DFT results

platinum palladium silicide (Pt$_3$Pd$_5$Si$_8$) [Pm, monoclinic], shear strain of +2.4% between the [001] and [010] directions by r²SCAN => density of states within about 0.4 eV of the Fermi level 0.244 states/eV per atom, energy relative to the unstrained cell 2.320 meV/atom, shear stress 2.099 GPa
CdSiO$_3$ (cadmium metasilicate) [C2/m, monoclinic], -1.5% biaxial strain parallel to (100) by HSE06@PBE => calculated band gap 3.81 eV; vs measured: unstrained CdSiO3 (P21/c): band gap 5.1 eV (powder, 10 K, synchrotron UV-VUV luminescence excitation edge)
orthorhombic perovskite rubidium niobate by GGA-PBEsol => density 5.595 g/cm³, mean distance to the nearest neighbour 2.081 Å, lattice constant a 3.985 Å, lattice constant b 5.793 Å, lattice constant c 5.820 Å, mean distance from the Rb site to its 12 nearest neighbours 2.877 Å; vs measured: a = 3.994, b = 5.822, c = 5.865 Å (orthorhombic perovskite, single crystal, 293 K, single-crystal XRD, on the paper's own axes)
HfSi$_5$N$_8$ [I$\bar{4}$, tetragonal] by GGA-PBEsol => volume 10.5 Å³ per atom
monoclinic gallium oxide, under uniaxial strain of +3% in the [010] direction by GFN1-xTB (tight binding) => energy relative to the unstrained cell 4.344 meV/atom, uniaxial stress, positive in tension 4.050 GPa
SnSiO$_4$ [P2, monoclinic], +0.8% biaxial strain parallel to (100) by GGA-PBEsol => volume 14.1 Å³ per atom
scandium copper indium oxide (ScCu$_4$In$_3$O$_8$) [C2/m, monoclinic], +1.6% biaxial strain parallel to (001) by GGA-PBE (remark: doubtful) => hole mass (harmonic mean over directions) 2.932 m_e
MoSe2, sheet, +2% uniaxial strain in its plane, at right angles to a shortest lattice vector by HSE => calculated smallest direct gap 1.959 eV
WMoSe4 [P-6m2] by r2SCAN+rVV10 => calculated band gap 1.03 eV; vs measured: Mo0.5W0.5Se2 (monolayer, P63/mmc): optical gap 1.57 eV (monolayer, 300 K, photoluminescence)
magnesium copper oxide (MgCu$_3$O$_4$) [P$\bar{4}$3m, cubic], at 12 GPa by GGA-PBE => lattice constant a 4.441 Å, density 5.290 g/cm³, mean distance to the nearest neighbour 1.922 Å, shortest distance from O to its first shell of neighbours 1.921 Å, longest distance from O to its first shell of neighbours 1.930 Å, change in volume -7.650 %
KIF$_4$ (potassium tetrafluoroiodate) [I4/mcm, tetragonal] by GGA-PBEsol => volume 19.1 Å³ per atom
Cd5ZnS3Se3 [P3m1], +1% biaxial strain in the (0001) plane by PBE+D4 => energy relative to the unstrained cell 1.364 meV/atom, mean in-plane stress, positive in tension 0.809 GPa
CoAl3Cu2 [P4mm], at 1.5 GPa by EAM (force field) => volume 14.0 Å³ per atom
vanadium nickel silicide (VNiSi) [F$\bar{4}$3m, cubic] by GGA-PBE (remark: without LO-TO splitting) => highest zone-center phonon 321 cm⁻¹
Mo$_4$S$_4$Se$_3$Te [P3m1, trigonal], (0001) biaxial strain, ε$_∥$ = +2.25%, ε$_⊥$ = 0 by GFN1-xTB (tight binding) (remark: doubtful: it relaxed to a cell whose proportions differ from the given one's by over 8%) => calculated band gap 0.00 eV
wurtzite InAs [P63mc] by GGA-PBEsol (remark: doubtful) => elastic constant C44 20.29 GPa, Poisson's ratio (Hill average) 0.315, Vickers hardness (empirical estimate) 3.533 GPa, longitudinal speed of sound in a polycrystal 3.940 km/s, transverse speed of sound in a polycrystal 2.048 km/s, elastic Debye temperature 224.1 K; vs measured: InAs (F-43m): Poisson's ratio 0.3, longitudinal speed of sound 4.2 km/s, transverse speed of sound 2.35 km/s; InAs (cubic, F-43m): Debye temperature 251 K; InAs (sphalerite, F-43m): Vickers hardness 3.3 GPa